Task: estimate the r²SCAN result for RbInMo2O8 [P-3m1].
Answer: lattice constant a 5.855 Å and lattice constant c 7.597 Å
As measured, RbInMo2O8 (P-3m1) has a = 5.817, c = 7.623 Å (diffraction).